First-principles data

Compound; Symmetry; Case; experimental value; Method; Remark; Result
wurtzite AlN; No. 186; using the GaN cell parameters; unstrained AlN (P63mc): band gap 6.1 eV (direct); r2SCAN+D3(BJ); -; calculated band gap 4.23 eV
CoNi2Cu; C2/m; +2% biaxial strain in the (001) plane; -; LDA; -; "density of states within about 0.2 eV of the Fermi level 1.140 states/eV per atom; mean Fermi velocity 2.479 10⁵ m/s; spin polarisation near the Fermi level -68.21 %; largest spin moment on one atom 1.575 μB"
yavapaiite-type BaMoP2O8; -; -; ordered moment 1.42 μB (for Mo, with a calculated covalent form factor, at 1.5 K, by neutron diffraction, on a powder); LDA; -; largest spin moment on one atom 1.546 μB
InGaN2; R3m; -; In0.5Ga0.5N (alloy, wurtzite, P63mc): band gap 1.75 eV (film, 295 K, optical absorption); SCAN; -; calculated band gap 0.32 eV
LiAlSn2O6; R3; -; -; MACE-MPA-0 (machine-learned potential); -; energy of formation -2.14 eV/atom
Co2Pt3PdNi2; No. 25; biaxial ε_∥ = -2%, (100) plane; -; PBE; -; "density of states within about 0.2 eV of the Fermi level 1.433 states/eV per atom; spin polarisation near the Fermi level -66.49 %; largest spin moment on one atom 1.925 μB; energy relative to the unstrained cell 9.231 meV/atom; mean in-plane stress, positive in tension -5.560 GPa"
ordered Sc0.25Ga0.25Al0.5N; No. 8; biaxial ε_∥ = +0.8%, (010) plane; -; PBE; -; "energy relative to the unstrained cell 1.461 meV/atom; mean in-plane stress, positive in tension 2.581 GPa"
Zr2VRu3Si3; No. 38; uniaxial strain ε = +1.5% along [001]; -; PBEsol; -; "density of states within about 0.2 eV of the Fermi level 0.646 states/eV per atom; spin polarisation near the Fermi level 10.75 %; energy relative to the unstrained cell 2.680 meV/atom; uniaxial stress, positive in tension 3.751 GPa"
TiP; No. 194; -; -; PBE; -; net moment 0.12 μB/atom
Fe2CoPd; P4/mmm; -; -; PBEsol; -; volume 12.1 Å³/atom
lautite (CuAsS); No. 62; biaxial ε_∥ = +2%, (001) plane; -; r²SCAN; -; "longest distance from Cu to its first shell of neighbours 2.395 Å; strain normal to the (001) plane -2.256 %"
Al2NP; No. 160; biaxial ε_∥ = -1.2%, (0001) plane; -; vdW-DF-cx; -; volume 15.1 Å³/atom
ordered GaSb0.5As0.5; No. 216; -; -; PBEsol; -; volume 25.6 Å³/atom
CoFe2; No. 69; biaxial ε_∥ = -3%, (001) plane; -; PBE; -; calculated band gap 0.00 eV
In2AlP2Sb; No. 44; uniaxial strain ε = +1% along [001]; -; r²SCAN; -; "hole mass (harmonic mean over directions) 0.162 m_e; energy relative to the unstrained cell 0.498 meV/atom; uniaxial stress, positive in tension 0.617 GPa"
NbSiC2; No. 186; -; -; PBE; -; energy of formation 0.10 eV/atom
BiVTe3; -; 2D slab; -; HSE03; -; largest spin moment on one atom 2.076 μB
layered perovskite KLaTiO4; -; biaxial ε_∥ = +2%, (001) plane; unstrained KLaTiO4 (P4/nmm): band gap 4.09 eV (powder); HSE06; -; calculated smallest direct gap 4.143 eV
fluorite IrO2; -; -; -; r²SCAN; -; "density of states within about 0.2 eV of the Fermi level 0.457 states/eV per atom; mean Fermi velocity 4.682 10⁵ m/s"
Hf2ZrS6; -; sheet, -0.75% biaxial strain in its plane; -; PBE; -; calculated band gap 1.08 eV
ordered ScAl0.5Ga0.5Sb2; No. 156; -; -; PBE; doubtful: it includes the strain energy of another functional's geometry; energy of formation -0.24 eV/atom
MnCoB2; Amm2; -; -; LDA; -; "density of states within about 0.2 eV of the Fermi level 0.856 states/eV per atom; mean Fermi velocity 1.884 10⁵ m/s; spin polarisation near the Fermi level -11.66 %; largest spin moment on one atom 1.097 μB"
MgB2Br8; P-3m1; at 8 GPa; -; PET-OMat-S+D3(BJ) (machine-learned potential); -; volume 21.0 Å³/atom
LaGaGe; No. 187; -; -; WC; doubtful; density of states within about 0.2 eV of the Fermi level 0.280 states/eV per atom